DFT results

[r²SCAN with spin-orbit coupling] hafnium dichloride (HfCl2) in P63/mmc, hexagonal: share of Rashba's pattern in the conduction edge's spins in r2SCAN = 0.00 %, valley splitting of the valence edge in r2SCAN = 0.000 meV
[HSE06 hybrid DFT] K2BiF7 in P21/c: calculated band gap = 4.8 eV
[DFT (PBEsol)] Zn8B12O25 in P-43m, cubic: volume = 9 Å³ per atom
[HSE06 hybrid DFT] BeV2O6 in C2: calculated least direct gap = 4.07 eV
[r2SCAN meta-GGA] Sc3Ag2Zn2 in Immm, (105) surface: surface energy = 1.2 J/m²
[r2SCAN meta-GGA] Li5AlF8 in P63mc, hexagonal: bulk modulus = 66 GPa
[r²SCAN+U] CuMnCrO4 in Imma, orthorhombic: largest atomic moment = 3.17 μB, magnetisation = 0.97 T, size of the spin polarisation at Fermi level = 100 %, lead of parallel spins over the best other order = 25.8 meV per magnetic atom
[r²SCAN+rVV10] germanium disulfide (GeS2) in I-4, tetragonal, (110)-oriented surface: surface energy = 0.3 J/m²
[r2SCAN meta-GGA] Zr2TlB3 in P-6m2: volume = 14 Å³ per atom
[r2SCAN meta-GGA] Nb4ZnIn2C2 in R3m, rhombohedral: formation energy = -0.4 eV per atom
[r2SCAN meta-GGA] Rb5Mn2O8(O2)2 in P21/m: largest atomic moment = 0.74 μB, magnetisation = 0.00 T, lead of parallel spins over the best other order = -3 meV per magnetic atom
[r2SCAN meta-GGA] Ti3GaGe2Sb2Te in P-4m2, tetragonal: volume = 19 Å³ per atom
[r2SCAN meta-GGA] Fe2ReIn in Cmcm, orthorhombic: density = 10.61 g/cm³, states at Fermi level = 0.55 per eV per atom
[the study of a defect (r²SCAN+rVV10, against HSE06's band edges)] Mg2RuCl6 in C2/m, monoclinic, H_i defect: defect's formation energy in mid-gap, under the growth that favours it = 1.93 eV
[r2SCAN meta-GGA] Ni3Ge2Si in P21/c, monoclinic: shear modulus = 76 GPa, Young's modulus = 198 GPa
[r2SCAN meta-GGA] BaMg2Si2 in I4/mmm, tetragonal, (116)-oriented surface: surface energy = 0.8 J/m²
[r²SCAN+rVV10] Li4RuH6 in P4/mnc, face: (0 0 1): share of the equilibrium shape on {001} = 0.0 %
[r2SCAN meta-GGA] RbNbTeO6 in Ima2, orthorhombic: density = 4.88 g/cm³, energy above competing phases = -94 meV/atom, cohesive energy = 5.01 eV/atom
[r2SCAN meta-GGA] Na26ScNb7O32 in P1, triclinic: shear modulus = 33 GPa, Young's modulus = 85 GPa
[HSE06, as a correction to r²SCAN] wurtzite-derived beryllium silicon nitride, (010)-oriented surface: ionisation energy by HSE06 = 7.58 eV, electron affinity by HSE06 = 1.08 eV
[r2SCAN meta-GGA] defect pyrochlore thallium niobate: volume = 15 Å³ per atom
[r²SCAN+rVV10] KSc24Te27 in C2/m: density = 5.49 g/cm³, energy above competing phases = 28 meV/atom, cohesive energy = 4.64 eV/atom, states at Fermi level = 0.56 per eV per atom
[HSE06 hybrid DFT] Ag2BeSnTe4 in I-42m, tetragonal: calculated least direct gap = 0.30 eV
[r2SCAN meta-GGA] VAl in P4/mmm, tetragonal: largest atomic moment = 1.73 μB, magnetisation = 0.00 T, size of the spin polarisation at Fermi level = 0.00 %, lead of parallel spins over the best other order = -45 meV per magnetic atom
[r²SCAN+U+rVV10] SrCaCuO2I2 in Cmcm, orthorhombic: largest atomic moment = 0.59 μB, magnetisation = 0.00 T, lead of parallel spins over the best other order = -165 meV per magnetic atom
[r²SCAN+rVV10] Li3InSb2 in I-42d, tetragonal: bulk modulus = 33 GPa
[QSGW with the vertex] calcite-type indium borate in R-3c, rhombohedral: band gap by QSGW with the vertex = 6.47 eV, least direct gap by QSGW with the vertex = 6.98 eV [observed: band gap 5.3 eV (calcite type, powder)]
[r2SCAN meta-GGA] Rb3Nd3SeS5 in P63, hexagonal (remark: 4f moments left out): net magnetic moment = 0.0 μB per atom
[r2SCAN meta-GGA] KIr6GeAs3 in P-6m2: bulk modulus = 209 GPa
[r²SCAN+rVV10] SrCaSn in Pnma: formation energy = -0.8 eV per atom
[r2SCAN meta-GGA] IrPb in P63/mmc, hexagonal: formation energy = 0.2 eV per atom
[r²SCAN+rVV10] tantalum diselenide (TaSe2) in P-62c, hexagonal: volume = 23 Å³ per atom [observed: TaSe2 (P63/mmc): volume 21.67 Å³/atom (diffraction)]